formula; space group; functional; result; experimental value
RaSc2O4; Pnma, #62; an independent-particle absorption spectrum (r²SCAN, shifted to HSE06's gap); "long-wavelength birefringence in the independent-particle approximation 0.056; spread in the absorption edge across light polarizations 0.20 eV; static refractive index in the independent-particle approximation 2.04; independent-particle electronic dielectric constant 4.16; abs. coeff. (589 nm) 0.00 per μm; birefringence Δn at 589 nm for a photon energy below the direct gap 0.059"; -
CsAl3Te5; P21/c, #14; an independent-particle absorption spectrum (r²SCAN+rVV10, shifted to HSE06's gap); "long-wavelength birefringence in the independent-particle approximation 0.078; spread in the absorption edge across light polarizations 0.06 eV; static refractive index in the independent-particle approximation 2.42; independent-particle electronic dielectric constant 5.83; calculated absorption onset offset E_onset − E_g 0.32 eV"; -
Y2Zr3N6; C2/m, #12; r²SCAN with independent particles and HSE06's gap, at long wavelengths; "long-wavelength birefringence in the independent-particle approximation 0.087; static refractive index in the independent-particle approximation 2.85"; -
trititanium pentoxide; C2/m, #12; r²SCAN+U with independent particles and r²SCAN+U's gap, at long wavelengths; "long-wavelength birefringence in the independent-particle approximation 0.679; static refractive index in the independent-particle approximation 2.95"; Ti3O5 (anosovite, Cmcm): refractive index = 2.32 (at 589 nm, greatest principal value)
GaN3; P-43m, #215; r²SCAN with independent particles and HSE06's gap, at long wavelengths; "long-wavelength birefringence in the independent-particle approximation 0.000; static refractive index in the independent-particle approximation 1.29"; -
Mg3GaAlTe4; I-4m2, #119; r²SCAN+rVV10 with independent particles and HSE06's gap, at long wavelengths; "long-wavelength birefringence in the independent-particle approximation 0.098; static refractive index in the independent-particle approximation 2.59"; -
Sr2AgCuO4; C2/m; r²SCAN+U with independent particles and r²SCAN+U's gap, at long wavelengths; "long-wavelength birefringence in the independent-particle approximation 2.630; static refractive index in the independent-particle approximation 3.21"; -
β-MgMoO4; C2/m; r²SCAN with independent particles and HSE06's gap, at long wavelengths; "long-wavelength birefringence in the independent-particle approximation 0.033; static refractive index in the independent-particle approximation 1.94"; refractive index = 1.83 (powder, at 589 nm, middle principal value, grain immersion in white light)
Be4Si11H21; P-1, #2; r²SCAN with independent particles and HSE06's gap, at long wavelengths; long-wavelength birefringence in the independent-particle approximation 0.406; -
Zn9Ga4Te11; Pmm2, #25; r²SCAN+rVV10 with independent particles and HSE06's gap, at long wavelengths; "long-wavelength birefringence in the independent-particle approximation 0.036; static refractive index in the independent-particle approximation 2.98"; -
La3InSiTe7; P63, #173; r²SCAN with independent particles and HSE06's gap, at long wavelengths; "long-wavelength birefringence in the independent-particle approximation 0.007; static refractive index in the independent-particle approximation 3.47"; -
Mo2SiTeSe5; P2, #3; r²SCAN+rVV10 with independent particles and HSE06's gap, at long wavelengths; "long-wavelength birefringence in the independent-particle approximation 0.620; static refractive index in the independent-particle approximation 3.00"; -